Compound, Space group, System, Functional, Result, measured
AuZn₅, F4̄3m, -, AM05, calculated bandgap energy 0.0 eV, -
Np, P4/nmm, -, DFT-PBEsol, density of states within about 0.2 eV of the Fermi energy 2.075 states/eV per atom; Fermi velocity averaged over the Fermi surface 2.218 10⁵ m/s; Voigt–Reuss–Hill shear modulus 98.28 GPa; isotropic Young's modulus in the Voigt–Reuss–Hill (VRH) scheme 254.9 GPa; energy relative to the Pnma phase 87.26 meV/atom; Poisson's ratio from the Hill-averaged bulk and shear moduli 0.297, "Np (Pnma): shear modulus 82 GPa (polycrystal, 298 K, From ultrasonic shear speed), Young's modulus 200 GPa (polycrystal, 298 K, From ultrasonic longitudinal and shear speeds), Poisson's ratio 0.22 (polycrystal, 298 K, From ultrasonic longitudinal and shear speeds)"
PtTl₂F₆, P3̄m1, +3% uniaxial strain along [1-100], HSE06+BSE, optical transition energy (median) 6.889 eV, -
InAl₃PAs₃, Pmm2, -, evGW0@r²SCAN, calculated bandgap energy 2.0 eV, -